DFT results

1. UV₂O₆ in P4₂/mnm, #136: r2SCAN+U shifted to the HSE06 gap calculated onset above band gap 0.07 eV, onset of direct absorption at 10 per μm 2.28 eV, direct absorption at 589 nm 4.5 per μm, efficiency of an ideal solar cell 0.5 μm thick by direct absorption 24.1 %
2. Fr₄ZnSb₂ in R3̄m, #166: r2SCAN+rVV10 energy of formation -0.53 eV per atom
3. Zn₂InGa₆ in C2/m, #12: DFT-r2SCAN volume 18.9 Å³ per atom
4. S₂O₆I₂F₂ in P2₁2₁2₁, #19: r2SCAN+rVV10 shifted to the HSE06 gap onset of direct absorption at 1 per μm 3.23 eV, calculated onset above band gap 0.08 eV, onset of direct absorption at 10 per μm 3.84 eV, direct absorption at 589 nm 0.00 per μm, efficiency of an ideal solar cell 0.5 μm thick by direct absorption 1.9 %
5. La3RuAl3Si2 in P-62m, 99Ru Mössbauer spectrum: DFT-r2SCAN isomer shift against Ru metal (Ru) -0.21 mm/s, quadrupole coupling (Ru) -0.38 mm/s, field gradient Vzz (Ru) -4.97 ×10²¹ V/m², field gradient's asymmetry (Ru) 0.00
6. K₂ReCl₄F₂ in I4/mmm, #139: r2SCAN+rVV10 field gradient Vzz (F) 10.1 ×10²¹ V/m², field gradient's asymmetry (F) 0.00
7. Na₂Mn₂(C₂O₄)(SO₃)₂·2H₂O in C2/c, #15: r2SCAN+U+rVV10 volume 11.5 Å³ per atom [experiment: volume = 11.71 Å³/atom (296 K, diffraction)]
8. TlBa₄SbO₈ in Cmmm, #65: DFT-r2SCAN electrons per atom (filled shells, Sb 5s) 0.7, band centre from the valence band top (filled shells, Sb 5s) -7.37 eV, electrons per atom (filled shells, Sb 5p) 1.1, band centre from the valence band top (filled shells, Sb 5p) -4.03 eV, electrons per atom (filled shells, O 2p) 5.2, band centre from the valence band top (filled shells, O 2p) -1.57 eV